DFT results

WC run on (100) tetragonal ZrGeSb surface [P4/nmm, #129], 9.5 Å film (remark: doubtful: it includes the strain energy of another functional's geometry) finished: surface energy γ = 1.51 J m⁻²
r2SCAN run on hexagonal TaMoC2 [P-6m2, #187], neutral H in an interstitial position (H_i), 36-atom cell, from the pure elements finished: energy of formation = -0.27 eV
r2SCAN run on orthorhombic W2SiGe [Pmm2, #25] finished: average DOS within approximately ±0.4 eV of the Fermi level = 0.338 states/eV per atom
MACE-MPA-0 (machine-learned potential) run on (11-20) rhombohedral NiCoSi4 surface [R-3m, #166], 5.7 Å film finished: surface energy γ = 1.40 J m⁻²
PBE+D3(BJ) run on trigonal MoVS4 [P-3m1, #164], Br-for-S substitution (Br_S) (site 4 of 4), 12.5% Br finished: average DOS within approximately ±0.4 eV of the Fermi level = 0.456 states/eV per atom, spin polarisation near the Fermi level = -11.43 %, net spin magnetic moment per cell = 1.322 μB, highest spin moment of any atom = 0.635 μB
MACE-MPA-0+D3(BJ) (machine-learned potential) run on trigonal Zn6S2Se3Te [P3m1, #156], Sb-for-Se substitution (Sb_Se) (site 1 of 3), 1 in 9 finished: energy of substitution = 2.19 eV
r2SCAN run on monoclinic ScIn3N4 [Pm, #6], C-for-N substitution (C_N) (site 3 of 4), 25% C (remark: doubtful: the cells may be in different spin or electronic states, so their differences needn't come from the stated change) finished: mean dopant-site bond length (CN = 4) = 2.208 Å
vdW-DF run on (110) orthorhombic MnCo3 surface [Pmmm, #47], 6.1 Å film (remark: doubtful: it includes the strain energy of another functional's geometry) finished: surface energy γ = 1.97 J m⁻²
PBE run on monoclinic TaNb3O10 [Pm, #6] finished: excess enthalpy over a mechanical mixture of Pbam Ta2O5 and Pbam Nb2O5 = 0.758 meV/atom
r2SCAN run on monoclinic GeSi2N4 [Pm, #6], Sn-for-Si substitution (Sn_Si) (site 4 of 4), 1 in 8 (remark: doubtful: it includes the strain energy of another functional's geometry) finished: energy of substitution = 4.10 eV
r2SCAN run on (010) monoclinic Rh2Cu3Al5 surface [Cm, #8], 4.1 Å film finished: average DOS within approximately ±0.2 eV of the Fermi level = 0.470 states/eV per atom
rVV10 run on trigonal SnPtS4 [P-3m1, #164] finished: theoretical widest DOS gap near the Fermi level E_F = 0.496 eV, theoretical energy gap between occupied and unoccupied states = 0.496 eV
PET-MAD-S 1.6 (machine-learned potential) run on rhombohedral CdZn4S4Se [R3m, #160] finished: Hill shear modulus = 27.61 GPa, Young's modulus E in the Hill approximation = 72.90 GPa, elastic tensor component C11 = 109.9 GPa, elastic tensor component C12 = 46.51 GPa, elastic tensor component C13 = 42.27 GPa, elastic tensor component C33 = 126.8 GPa
PBE run on WMo [Cmmm], (010) surface, 13.5 Å film finished: average nearest-neighbor distance = 2.695 Å, height difference between the highest and lowest nuclei in the film = 11.06 Å, separation of the closest pair of atoms = 2.665 Å
PBEsol+D3(BJ) run on orthorhombic SbSeI [Pnma, #62] finished: theoretical widest DOS gap near the Fermi level E_F = 1.340 eV, theoretical energy gap between occupied and unoccupied states = 1.340 eV [expt.: optical gap = 1.66 eV (single crystal, 300 K, optical transmission)]
PBE+D3(BJ) run on trigonal MoSSe [P-3m1, #164], free-standing 2D crystal, 1 layer finished: formation enthalpy = -0.73 eV per atom
LDA run on orthorhombic TiNbS4 [Cmmm, #65], Cl-for-S substitution (Cl_S) (next to 2 Nb and 1 Ti), 1 in 16 (remark: doubtful: it includes the strain energy of another functional's geometry) finished: energy of substitution = -0.88 eV
MEAM (force field) run on FePd [R-3m], (11-20) surface, 6.7 Å film finished: surface energy γ = 2.03 J m⁻²
PBE run on WMoO6 [Pmn21] (remark: doubtful: it includes the strain energy of another functional's geometry) finished: formation enthalpy = -1.99 eV per atom
SevenNet-l3i5+D3(BJ) (machine-learned potential) run on orthorhombic BeIBr [Ima2, #46] finished: average volume per atom = 28.9 A^3/atom
PBEsol run on rhombohedral InGaZnO4 [R3m, #160], Cd-for-Ga substitution (Cd_Ga), 1 in 4 finished: net spin magnetic moment per cell = 0.940 μB, highest spin moment of any atom = 0.191 μB
PBE0@PBE run on (100) tetragonal AlNO4 surface [I-4, #82], 9.2 Å film finished: EA = 3.60 eV
HSE06 run on tetragonal Na3Ag3O2I2 [P-4m2, #115] finished: theoretical widest DOS gap near the Fermi level E_F = 1.750 eV, theoretical energy gap between occupied and unoccupied states = 1.750 eV
PBEsol run on V2AlC MAX phase, Zn-for-Al substitution (Zn_Al), 25% Zn finished: average DOS within approximately ±0.4 eV of the Fermi level = 0.559 states/eV per atom
PBEsol run on V [Im-3m], (311) surface, 6.8 Å film finished: average DOS within approximately ±0.2 eV of the Fermi level = 1.554 states/eV per atom
PBE run on (001) B1 GaN surface, 10.6 Å film finished: theoretical VBM–CBM gap = 0.00 eV [expt.: bulk GaN (wurtzite, P63mc): band gap = 3.51 eV (2 K)]
PBEsol run on orthorhombic Hf2InN3 [Immm, #71] finished: theoretical VBM–CBM gap = 0.00 eV
PBEsol run on wurtzite SiGe [P63mc], (11-20) surface, 5.9 Å film, hydrogen-capped finished: theoretical smallest valence-to-conduction band gap at the same k-point = 2.464 eV
PBEsol run on (010) monoclinic TiTaSiGe surface [Cm, #8], 3.6 Å film finished: average DOS within approximately ±0.2 eV of the Fermi level = 1.044 states/eV per atom
r2SCAN run on monoclinic HfTiSe2Te2 [Pm, #6], Sb-for-Te substitution (Sb_Te) (next to 1 Hf and 2 Ti), 1 in 8 (remark: doubtful: it includes the strain energy of another functional's geometry) finished: energy of substitution = 1.35 eV
r2SCAN run on trigonal Ta2TiMoC2 [P3m1, #156], W-for-Ti substitution (W_Ti), 1 in 4 finished: length of lattice vector a = 3.080 Å, length of lattice vector c = 9.648 Å, mean dopant-site bond length (CN = 3) = 2.121 Å, ΔV/V (per-atom volumes) = -0.295 %
PBEsol run on rhombohedral AgFeO2 [R-3m, #166], Mn-for-Fe substitution (Mn_Fe), 14.3% Mn finished: length of lattice vector a = 2.821 Å, length of lattice vector c = 18.89 Å, mean dopant-site bond length (CN = 6) = 1.918 Å, ΔV/V (per-atom volumes) = 0.315 %